{"compound": "ZrTaSe4", "system": "sheet", "method": "GGA-PBEsol", "calculated band gap Eg [eV]": 0.00}
{"compound": "Cd2ZnSSe2", "space_group": "I-4m2, tetragonal", "method": "MACE-MPA-0 (machine-learned potential)", "E_f [eV atom⁻¹]": -0.66}
{"compound": "TiGe2O6", "space_group": "C2, monoclinic", "system": "(0 0 1)-oriented surface, d_slab = 17.3 Å", "method": "revPBE", "calculated direct gap Eg,dir [eV]": 3.701}
{"compound": "ordered BiSbS1.5TeSe0.5", "space_group": "Cm, monoclinic", "system": "isolated sheet, 2-layer-thick film", "method": "PBE+D3(BJ)", "remark": "doubtful", "EA [eV]": 4.36}
{"compound": "hcp Au", "space_group": "P63/mmc", "system": "(0001) surface, 21.9 Å film", "measured": "Au (Fm-3m): work function 5.1 eV (approximate)", "method": "GGA-PBE", "remark": "doubtful: the k-mesh, or the interpolation on it, may be too coarse", "WF [eV]": 5.32}
{"compound": "ordered W0.5Mo0.5O3", "space_group": "P4/nmm, tetragonal", "system": "substitutional fluorine on the oxygen site (next to 1 W), 1 out of 24", "method": "optB88-vdW", "calculated electronic gap between occupied and empty levels [eV]": 0.000}
{"compound": "AgInI4", "space_group": "P-3m1", "system": "Te substituting for I (site 3 of 4), 1 in 24", "method": "DFT-LDA", "remark": "doubtful: it includes the strain energy of another functional's geometry", "ΔE_sub [eV]": 0.70}
{"compound": "WReO6", "space_group": "P4/mmm", "system": "neutral W vacancy, 32-atom cell, from the pure elements", "method": "GGA-PBE", "defect formation energy [eV]": 14.94}
{"compound": "TiNbC2", "space_group": "R-3m, rhombohedral", "system": "(11-20)-oriented surface, d_slab = 4.6 Å", "method": "GGA-PBEsol", "surface energy γ [J/m²]": 3.81}
{"compound": "reidite (ZrSiO4)", "space_group": "I41/a", "system": "(001) surface, 5.3 Å film", "method": "PBE+rVV10L", "IP [eV]": 7.36}
{"compound": "BN", "space_group": "P-6m2, hexagonal", "measured": "BN (hexagonal (layered), P63/mmc): smallest direct gap 6.42 eV (film, 300 K, photocurrent excitation spectroscopy)", "method": "HSE", "calculated direct gap Eg,dir [eV]": 5.811}
{"compound": "ordered BiSbSe0.5Te2.5", "space_group": "Cm, monoclinic", "system": "isolated sheet, 2-layer-thick film", "method": "PBE+D3", "remark": "doubtful", "EA [eV]": 4.28}
{"compound": "BiI3", "system": "isolated sheet", "method": "SCAN", "EA [eV]": 3.91}
{"compound": "SnGeS3", "space_group": "P2_1/c, monoclinic", "system": "isolated sheet, number of layers: 1", "method": "rev-vdW-DF2", "mean NN distance [Å]": 2.314, "thickness t measured between outermost atomic centres [Å]": 7.407, "unit-cell parameter a [Å]": 6.838, "b-axis length [Å]": 10.21}
{"compound": "fcc Cu", "measured": "shear modulus 46 GPa (99.90% pure), Young's modulus 120 GPa (fcc), C11 166.1 GPa (fcc, single crystal, 298 K), C12 121.6 GPa (fcc, 300 K, resonant ultrasound spectroscopy), C44 75.4 GPa (at room temperature, by averaging published measurements, on single crystals)", "method": "GGA-PBEsol", "D(E) averaged from about 0.4 eV below to about 0.4 eV above EF [states/eV per atom]": 0.317, "Voigt–Reuss–Hill shear modulus [GPa]": 59.00, "polycrystalline Young's modulus (Hill) [GPa]": 158.2, "single-crystal elastic constant C11 [GPa]": 205.3, "single-crystal elastic constant C12 [GPa]": 144.8, "single-crystal elastic constant C44 [GPa]": 92.13}
{"compound": "Zr2TiN3", "space_group": "P-3m1", "method": "GGA-PBEsol", "unit-cell parameter a [Å]": 3.146, "lattice parameter c [Å]": 7.677, "calculated density [g/cm^3]": 6.872, "mean NN distance [Å]": 2.206, "shortest nearest-neighbor distance [Å]": 2.159}
{"compound": "BiSb3Se3Te3", "space_group": "Cm, monoclinic", "system": "isolated sheet, 2-layer-thick film", "method": "PBE+D3(BJ)", "mean NN distance [Å]": 2.919, "thickness t measured between outermost atomic centres [Å]": 16.97, "mean interlayer spacing ⟨d⟩ [Å]": 9.799}
{"compound": "InAsSb2Se2Te4", "space_group": "Imm2", "method": "GGA-PBEsol", "D(E) averaged from about 0.4 eV below to about 0.4 eV above EF [states/eV per atom]": 0.539}
{"compound": "Ta3Ge5Si", "space_group": "C2, monoclinic", "system": "(0 0 1)-oriented surface, d_slab = 13.5 Å", "method": "r²SCAN", "WF [eV]": 4.55}
{"compound": "vacancy-ordered double perovskite K2PtBr6", "system": "(1 1 1)-oriented surface, d_slab = 18.3 Å", "method": "GGA-PBE", "IP [eV]": 6.25}
{"compound": "1T-HfS2", "space_group": "P-3m1, trigonal", "system": "isolated sheet, 4-layer-thick film", "method": "HSE06@PBE", "EA [eV]": 4.86}
{"compound": "ZrSSe", "space_group": "C2/m, monoclinic", "system": "isolated sheet, 2-layer-thick film", "method": "LAK", "EA [eV]": 5.21}
{"compound": "Hf2ZrC3", "space_group": "Immm", "system": "(001) surface, 19.5 Å film", "method": "DFT-LDA", "mean NN distance [Å]": 2.254, "distance between the top and bottom atomic planes of the slab [Å]": 17.79, "shortest nearest-neighbor distance [Å]": 2.153}
{"compound": "L12 MnNi3", "space_group": "Pm-3m", "system": "(111) surface, 8.2 Å film", "method": "GGA-PBE", "net spin moment [μ_B/atom]": 1.32}
{"compound": "ordered Sc0.5Al0.5N", "space_group": "R-3m, rhombohedral", "system": "substitutional silicon on the aluminum site, 1 out of 7", "method": "GGA-PBE", "ΔE_sub [eV]": 1.84}
{"compound": "WMoN2", "space_group": "P3m1", "system": "(11-20) surface, 5.8 Å film", "method": "DFT-LDA", "surface energy γ [J/m²]": 1.76}
{"compound": "Ti4PtNi3Si4", "space_group": "Pm, monoclinic", "system": "neutral nickel vacancy (site 1 of 3), 24-atom cell, chemical potentials of the pure elements", "method": "DFT-LDA", "remark": "doubtful: it includes the strain energy of another functional's geometry", "defect formation energy [eV]": 2.64}
{"compound": "InAl5N6", "space_group": "P3m1", "system": "Ge substituting for Al (site 1 of 5), 1 in 20", "method": "GGA-PBEsol", "ΔE_sub [eV]": 3.27}
{"compound": "CSi3", "space_group": "P3m1, trigonal", "system": "(11-20)-oriented surface, d_slab = 6.8 Å", "method": "GGA-PBE", "IP [eV]": 4.71}
{"compound": "ordered Sn0.25Ge0.75", "space_group": "R3m, rhombohedral", "system": "(11-20)-oriented surface, slab thickness 4.2 Å, H-passivated", "method": "GGA-PBE", "EA [eV]": 3.41}
{"compound": "Ni3Sn4", "space_group": "C2/m", "system": "(001) surface, 15.0 Å film", "method": "GGA-PBEsol", "WF [eV]": 4.38}
{"compound": "ordered K0.5Na0.5Ta0.5Nb0.5O3", "space_group": "R3m, rhombohedral", "method": "GGA-PBE", "remark": "doubtful: the cell and its end members may not have kept one structure", "enthalpy of mixing ΔH_mix from the R3m end members K2TaNbO6 and Na2TaNbO6 [meV per atom]": 2.946}